DFT results

We ran HSE06+D3 on C18H8N4O2 (C2/m, #12) (P = 0.5 GPa) and found that its calculated smallest direct gap is 2.834 eV. We ran BEEF-vdW on Pb7S3SeTe3 (R3m) (-1.5% biaxial strain in the (10-10) plane) and found that its calculated smallest direct gap is 0.398 eV. We ran r2SCAN+D3(BJ)-ATM on C5H10N10O2 (P-1, #2) (P = 1 GPa) and found that its calculated smallest direct gap is 3.530 eV. When SiSe (Cm) (on the lattice of SiTe) is calculated with HSE06 hybrid DFT (remark: doubtful), the calculated smallest direct gap is 0.958 eV. When Ga6C3N2 (R-3m, #166) is calculated with HSE06 hybrid DFT (remark: doubtful), the calculated smallest direct gap is 0.460 eV. When AsOFCl2 (P21/c, #14) (P = 1 GPa) is calculated with rev-vdW-DF2, the calculated smallest direct gap is 2.790 eV. When MgHg2Zn3S6 (Pmm2, #25) (P = 2 GPa) is calculated with HSE06 hybrid DFT, the calculated smallest direct gap is 2.084 eV. We ran HSE06 hybrid DFT on Li4HF3 (Pm-3m, #221) (uniaxial strain ε = -1.5% along [111]) and found that its calculated smallest direct gap is 8.694 eV, its energy relative to the unstrained cell is 1.028 meV/atom and its uniaxial stress, positive in tension is -2.110 GPa. When SiSe2 (P21/c) is calculated with rev-vdW-DF2, the calculated smallest direct gap is 2.135 eV. As measured, WO3 (P21/c) has a smallest direct gap of 3.5 eV (direct optical gap, photoelectrochemical). We ran GW (G0W0 from PBEsol) on hexagonal WO3 (P6/mmm, #191) and found that its calculated smallest direct gap is 2.152 eV. We ran DFT (PBEsol) on Ba2GeO4 (I4/mmm, #139) (remark: doubtful: two programs disagree under PBEsol) and found that its calculated smallest direct gap is 2.809 eV. We ran HSE06 hybrid DFT on Sr2Ca2MgCdP4 (Cm) (+1% uniaxial strain along [100]) and found that its calculated smallest direct gap is 2.051 eV. In experiments on InN (zincblende, F-43m) at ambient pressure, the band gap is 0.61 eV (direct). We ran B3LYP on InN (F-43m) (at 5 GPa) and found that its calculated smallest direct gap is 0.941 eV. When Na2LiCu3C6 (R32) is calculated with DSH, the calculated smallest direct gap is 4.439 eV and the median energy of the optical transitions is 7.693 eV. When C6H6N2OS2 (P21, #4) (P = 0.5 GPa) is calculated with r2SCAN+D3(BJ), the calculated smallest direct gap is 1.915 eV. When KZn2F5 (Immm, #71) is calculated with HSE06 hybrid DFT, the calculated smallest direct gap is 6.765 eV. We ran HSE03 on Zn4GaAlO7 (P63/mmc, #194) (lattice parameters set to Zn4InAlO7 values) and found that its calculated smallest direct gap is 2.562 eV. We ran LC-ωPBE on SnCd2ZnSe4 (P1) and found that its calculated smallest direct gap is 6.108 eV. We ran M08-SO on pyrochlore Bi2Sn2O7 (Fd-3m) (+2% uniaxial strain along [110]) and found that its calculated smallest direct gap is 6.552 eV and its median energy of the optical transitions is 10.23 eV. When RbBaAs (P-62m, #189) is calculated with HSE06 hybrid DFT, the calculated smallest direct gap is 0.897 eV and the hole mass (harmonic mean over directions) is 0.381 m_e. When ZrGeO4 (Cmmm, #65) is calculated with PBEsol0, the calculated smallest direct gap is 3.488 eV. We ran HSE06 hybrid DFT on InSbSe (Cm, #8) and found that its calculated smallest direct gap is 1.940 eV. We ran HSE06 hybrid DFT on BaBF5 (Pmn21, #31) and found that its calculated smallest direct gap is 10.08 eV and its median energy of the optical transitions is 19.16 eV. When BaHfSb2O8 (C2/m, #12) (-0.75% isotropic strain within the (001) plane) is calculated with HSE06 hybrid DFT, the calculated smallest direct gap is 4.440 eV, the energy relative to the unstrained cell is 0.950 meV/atom and the mean in-plane stress, positive in tension is -0.776 GPa. We ran optB88-vdW on GeTiO3 (P4mm, #99) and found that its calculated smallest direct gap is 2.885 eV. We ran GW (G0W0 from PBEsol) on PbZnOTe (P63mc, #186) and found that its calculated smallest direct gap is 2.405 eV. We ran r2SCAN+D3(BJ) on C2H7N3S2 (P-1) (at 2 GPa) and found that its calculated smallest direct gap is 1.560 eV. In experiments on Li3PO4 (Pnma), the optical gap is 8.16 eV (single crystal, 293 K, optical absorption edge at K = 100 cm-1). We ran r2SCANh on Li3PO4 (I-42m, #121) and found that its calculated smallest direct gap is 8.483 eV. When ordered Mg0.5Cd0.5Se (P-3m1, #164) is calculated with r2SCAN meta-GGA, the calculated smallest direct gap is 1.398 eV. We ran HSE06 hybrid DFT on ordered In0.8Al0.2P0.6Sb0.4 (Imm2, #44) (P = 4 GPa) and found that its calculated smallest direct gap is 1.020 eV. When Sr3MgO4 (Pm-3m, #221) is calculated with optB88-vdW, the calculated smallest direct gap is 2.044 eV. When Al7P2As3N2 (R3m, #160) is calculated with HSE06 hybrid DFT, the calculated smallest direct gap is 0.317 eV.